Simulation summary

formula  symmetry  system  method  result  experiment
SnO (tin(II) oxide)  -  two-dimensional crystal  WC  ionization potential 5.46 eV  -
Mn-Ni-Cu-Al compound Mn3NiCu2Al6  #10  under 6 GPa  SevenNet-0 (machine-learned potential)  volume 12.3 Å³/atom  -
lanthanum bismuth iron oxide (LaBi3Fe4O12)  #6  -  r²SCAN  magnetic moment 0.00 μB/atom  -
MgHgSeTe  #160  -  PBE+D3  volume 30.2 Å³/atom  -
yttrium scandium indium nitride (Y6ScInN8)  #10  -  GGA-PBE  hole mass (harmonic mean over directions) 0.442 m_e  -
zinc-blende gallium monophosphide  -  -  GGA-PBE  calculated band gap 1.49 eV  band gap 2.34 eV (zinc blende, 10 K)
Na3LiS4  P-3m1  -1.2% biaxial strain in the (0001) plane  DFT-LDA  strain normal to the (0001) plane 0.430 %  -
strontium calcium chromium oxide (Sr2CaCr2O6)  #139  -  PBE+U  magnetic moment 0.55 μB/atom  -